Calculated properties

indium telluride chloride (P2₁3) | r2SCAN+rVV10 | formation energy: -0.8 eV per atom
InTe₃ (P4/nmm) | r2SCAN+rVV10 | computed band gap: 0.0 eV
CuNSeZr (R3̄m) | a learned potential, on a structure that the potential relaxed and DFT didn't | volume by a learned potential, on a structure that it relaxed and DFT didn't: 15.18 Å³ per atom | formation energy by a learned potential, on a structure that it relaxed and DFT didn't: -1.133 eV per atom | energy above rivals by a learned potential, on a structure that it relaxed and DFT didn't: 62 meV per atom
AuO₂Sc (P6₃/mmc) | HSE06 hybrid DFT | computed band gap: 3.0 eV
AsCo₂Sn (P2₁/c) | r2SCAN+rVV10 (remark: the magnetic order is undecided) | largest atomic moment: 0.42 μB | magnetisation: 0.00 T | size of the spin polarisation at Fermi level: 0.00 % | lead of parallel spins over the best other order: -2 meV per magnetic atom
diiron nitride (Pnnm) | r2SCAN meta-GGA | net magnetic moment: 0.0 μB per atom [expt.: Fe2N (ζ, Pbcn): saturation moment per atom 0.033 μB]
O₇W₂ (I4̄) | r2SCAN meta-GGA | lowest optical vibration at Γ: 28 cm⁻¹
FeLi₄Nb₃O₁₂ (R3) | r2SCAN meta-GGA | formation energy: -2.5 eV per atom
Ta4C5 (I4/m), (101) surface | r2SCAN meta-GGA | surface energy: 1.9 J/m²
CuGaSe₂SiTe₂ (C2) | r2SCAN+rVV10 | net magnetic moment: 0.0 μB per atom
Ba32Y16CuO48F15 (Cm) | HSE06 hybrid DFT | computed band gap with spin-orbit coupling: 3.58 eV
LuO₄Rb₂Sc (Pmma) | r2SCAN+rVV10 | formation energy: -3.0 eV per atom
CaTaN2 (Pnma) | r2SCAN meta-GGA | net magnetic moment: 0.0 μB per atom
AlAs₆Ga₃In₂ (P1), (110) slab | r2SCAN+rVV10 | surface energy: 0.7 J/m²
AgBi₂Te₄ (C2/m), (100) slab | RPBE | adsorption energy of CO by RPBE: -0.01 eV | adsorption energy of COOH by RPBE: -0.07 eV | adsorption energy of CO less that of COOH by RPBE: 0.06 eV
Ru2VGe (Fm-3m), (110) surface | r2SCAN+rVV10 | work function: 4.6 eV
Cl₂Pt₂Sb₂Sr₃ (R3̄m) | r2SCAN+rVV10 | formation energy: -1.6 eV per atom
Ag2HgSiO4 (Fmm2), (111) surface | r2SCAN meta-GGA | surface energy: 0.6 J/m²
K5AgPb3I12 (Pm) | HSEsol | computed band gap: 3.5 eV
AsCs₂LiMgTe (P2₁/m) | r2SCAN+rVV10 | volume: 32 Å³ per atom
AsGeHgMgP₃Si (P1) | DD-r2SCANH with spin-orbit coupling | computed band gap: 2.0 eV
Ge₂Sr₃ (P4/mbm), (110) slab | r2SCAN meta-GGA | work function: 2.5 eV
Al₂SbTi₄ (P4/nmm), (001) slab | r2SCAN meta-GGA | work function: 3.5 eV
Hg₁₁Te₁₂ (Pmm2) | r2SCAN+rVV10 | volume: 35 Å³ per atom
O₈Sr₃Ta₂ (C2/c) | r2SCAN meta-GGA | net magnetic moment: 0.0 μB per atom
Ga2TeS (Pmma) | HSE06+D3 | computed band gap: 1.3 eV
C₂Hf₆N₅ (C2/m) | r2SCAN meta-GGA | density: 12.69 g/cm³ | energy above competing phases: 238 meV/atom | cohesive energy: 7.44 eV/atom | states at Fermi level: 0.21 per eV per atom
Cs2Rb3Sr2Ta2O8F3 (P-1), start: r²SCAN | GW (G₀W₀@r2SCAN) | computed band gap: 6.2 eV
potassium hydroxide (P2₁/c) | r2SCAN meta-GGA | net magnetic moment: 0.0 μB per atom
CdO₈P₂Sr₂ (R3), (0001) slab | r2SCAN meta-GGA | surface energy: 0.5 J/m²
weberite-type La₃NbO₇ (Pnma) | r2SCAN meta-GGA | computed band gap: 3.5 eV [expt.: La3NbO7 (phase not stated): band gap 3.9 eV (powder)]
orthorhombic lanthanum yttrium oxide | PBEsol ΔSCF, scaled to measurement | estimated energy of Ce³⁺'s lowest 4f-5d absorption: 3.81 eV